How well do first-principles methods describe C10H9N3O2 (P-1)?

### Volume
| source | value | notes |
|---|---|---|
| r2SCAN+rVV10 | 9.34 Å³/atom | calculated |
| expt. | 9.86 Å³/atom | 100 K, diffraction |
| expt. | 9.97 Å³/atom | 296 K, diffraction |